According to DFT (LDA), tetragonal VCrFe (#129) has an E_f of -0.1 eV/atom.
At the r²SCAN+D3(BJ)-ATM level, monoclinic C10H4Cl2N4Se4 (#14) (remark: doubtful) shows an electron effective mass of 0.79 m₀.
At the WC level, β-CoGa (at 20 GPa) shows an average DOS within approximately ±0.2 eV of the Fermi level of 0.627 states/eV per atom and an average Fermi velocity of 2.821 10⁵ m/s.
At the TPSS level, shandite-type Rh3Pb2S2 (+1.6% biaxial strain in the (0001) plane, other dimensions held) shows an average DOS within approximately ±0.2 eV of the Fermi level of 0.584 states/eV per atom.
At the r²SCAN+D3(BJ) level, monoclinic C6N6O3 (#4) shows an electron effective mass of 2.65 m₀.
According to rSCAN, tetragonal CdPb4Se5 (#139) (+2% biaxial strain in the (110) plane) has an electron effective mass of 0.23 m₀.
At the DFT (r2SCAN) level, rhombohedral Zr4CrN5 (#166) (+2.4% uniaxial strain along [0001]) shows an average DOS within approximately ±0.2 eV of the Fermi level of 0.280 states/eV per atom, a spin polarisation near the Fermi level of -20.00 % and a maximum spin magnetic moment on a single atom of 2.463 μB.
In experiments on Bi2Se2Te (alloy, R-3m), the band gap is 0.25 eV (ARPES at 10-80 K). At the HSE06+D3 level, rhombohedral Bi2Se2Te (#160) shows a calculated lowest direct band-gap energy E_dir of 0.825 eV.
At the hybrid DFT (HSE06) level, rhombohedral Zn2SnSiO6 (#146) shows an incompressibility of 232 GPa.
At the DFT (r2SCAN) level, CdHg3S4 (R3m) (+2.4% uniaxial strain along [11-20]) shows an average lateral strain of -0.930 %.
According to hybrid DFT (HSE06), monoclinic Mg2ZnSnO4 (#12) has a calculated Eg of 1.3 eV.
In the lab, NaC (Immm) shows a volume of 18.05 Å³/atom (diffraction). At the DFT (r2SCAN) level, orthorhombic NaC (#71) shows a V/N of 18 Å3/atom.